DFT results

We ran WC on Au4PbGe (I-4m2, #119) and found that its volume per atom is 20.4 A^3/atom. When InGaAl2As2Sb2 (Fmm2, #42) is calculated with PET-OMat-S (machine-learned potential), the volume per atom is 28.2 A^3/atom. When WC-type niobium nitride is calculated with PET-MAD-S 1.6 (machine-learned potential), the volume per atom is 11.0 A^3/atom. When it is measured, the volume is 10.44 Å³/atom (diffraction). When Sc2TiSiO7 (Cm, #8) is calculated with DFT (PBEsol), the volume per atom is 12.2 A^3/atom. When WMo2C3 (P-6m2, #187) is calculated with r2SCAN meta-GGA, the volume per atom is 10.4 A^3/atom. We ran MACE-MPA-0 (machine-learned potential) on In2AlGaO6 (R3, #146) and found that its volume per atom is 11.2 A^3/atom. When NaCl-type aluminum arsenide is calculated with PET-OMat-S (machine-learned potential), the volume per atom is 18.7 A^3/atom. When AlAs (F-43m) is measured, the volume is 22.67 Å³/atom (diffraction). We ran DFT (PBEsol) on In2O3 (P21/m) and found that its volume per atom is 12.1 A^3/atom. Experimentally, In2O3 (R-3c) has a volume of 12.61 Å³/atom (diffraction). We ran DFT (PBEsol) on HfZrSiGe (Pmn21, #31) and found that its volume per atom is 17.5 A^3/atom. When rock salt lanthanum monosulfide (Fm-3m, #225) is calculated with PET-OMat-S (machine-learned potential), the volume per atom is 25.4 A^3/atom. When it is measured, the volume is 25.08 Å³/atom (diffraction). When Au3In (I4/mmm) is calculated with PET-OMAD-S (machine-learned potential), the volume per atom is 17.9 A^3/atom. When Au3In (Pmmn) is measured, the volume is 17.98 Å³/atom (diffraction). When TiBrCl3 (P1) is calculated with DFT-LDA, the volume per atom is 23.5 A^3/atom. We ran SevenNet-l3i5 (machine-learned potential) on AsP (R3m) and found that its volume per atom is 19.5 A^3/atom. We ran DFT-LDA on Mg2Zn2SiGeS8 (C2/m, #12) and found that its volume per atom is 18.6 A^3/atom. We ran DFT (PBEsol) on YTh3P8 (Pm, #6) and found that its volume per atom is 20.4 A^3/atom. When CdHg5Se5S (Pm) is calculated with SevenNet-0+D3(BJ) (machine-learned potential), the volume per atom is 28.7 A^3/atom. We ran MACE-MPA-0 (machine-learned potential) on Zr2Ti2GaAl3 (P2/m, #10) and found that its volume per atom is 17.6 A^3/atom. We ran DFT (PBEsol) on ZrSnSiGeO8 (Pmmm) and found that its volume per atom is 10.7 A^3/atom. We ran DFT (PBEsol) on CoNiCu (P3m1, #156) and found that its volume per atom is 10.7 A^3/atom. When ZrTa2C3 (P-3m1) is calculated with PET-OMAD-S (machine-learned potential), the volume per atom is 11.4 A^3/atom. When SiGeAs2O (P21, #4) is calculated with DFT (PBEsol), the volume per atom is 20.3 A^3/atom. We ran DFT (PBEsol) on β-Ga2O3 (C2/m) and found that its volume per atom is 10.6 A^3/atom. Experiment gives it a volume of 10.44 Å³/atom (273 K, diffraction). We ran DFT (PBE) on CsGeCl3 (cesium germanium trichloride) (R3m, #160) and found that its volume per atom is 33.4 A^3/atom. We ran PET-MAD-S 1.6 (machine-learned potential) on CaLaSn (P63/mmc, #194) and found that its volume per atom is 30.7 A^3/atom. When Zn4S3Se (Amm2) is calculated with Stillinger-Weber (force field), the volume per atom is 20.8 A^3/atom. When SiTe2 (silicon ditelluride) (I-42d, #122) is calculated with PW91, the volume per atom is 35.3 A^3/atom. When rock salt lanthanum phosphide is calculated with PET-OMat-S (machine-learned potential), the volume per atom is 27.7 A^3/atom. In the lab, it shows a volume of 27.34 Å³/atom (diffraction). We ran MACE-MPA-0 (machine-learned potential) on W2Mo (Cmmm, #65) and found that its volume per atom is 15.9 A^3/atom. We ran DFT (PBE) on β-WB (Cmcm) and found that its volume per atom is 10.5 A^3/atom. Experimentally, WB (I41/amd) has a volume of 10.27 Å³/atom (diffraction). We ran r2SCAN meta-GGA on CuAu-ordered GaAlAs2 (P-4m2, #115) and found that its volume per atom is 22.8 A^3/atom. When Mg2SeS (Cm) is calculated with PET-MAD-S 1.6 (machine-learned potential), the volume per atom is 24.5 A^3/atom. When MgCd4O5 (Cm, #8) is calculated with DFT (PBEsol), the volume per atom is 15.2 A^3/atom.